At the PBEsol+DMFT level, Ti4C3O (space group Cmmm) shows a largest persistent d-electron local moment in the paramagnet of 0.053 μB, an instantaneous d-shell moment (maximum over sites) of 1.487 μB and a quasiparticle mass enhancement 1/Z of 1.116. Measurements on Tl2SnCl6 (Fm-3m) find a volume of 27.53 Å³/atom (diffraction). According to LDA, Tl2SnCl6 (space group Fm-3m) has a mean atomic volume of 24.4 Å³ per atom. According to PET-MAD-S 1.6 (machine-learned potential), AgIn2BiSe2 (space group I-4m2) has a mean atomic volume of 31.3 Å³ per atom. At the B3PW91 level, Zn2Hg2SSe3 (space group P3m1) (ε_biax = +2.4% in the (0001) plane) shows a calculated Eg^dir of 1.095 eV. At the HSE06 level, Sr6As3P (space group Cm) shows a calculated Eg^dir of 1.505 eV. According to HSE06, Fe4Ir2GaSn (space group P-4m2) has a mean atomic volume of 14.2 Å³ per atom. According to PBEsol, Rb2Cu2STe (space group Amm2) (uniaxial strain ε = +3% along [010]) has an energy relative to the unstrained structure of 1.219 meV per atom and a σ_uniaxial (tensile > 0) of 0.556 GPa. According to mBEEF, NiAgCuAl (space group Pmmm) (ε_biax = +3% in the (001) plane) has an average DOS within approximately ±0.2 eV of the Fermi level of 0.402 states/eV per atom, an avg. Fermi velocity vF of 6.116 10⁵ m/s and an average of the two in-plane principal stresses (tension taken as positive) of 4.421 GPa.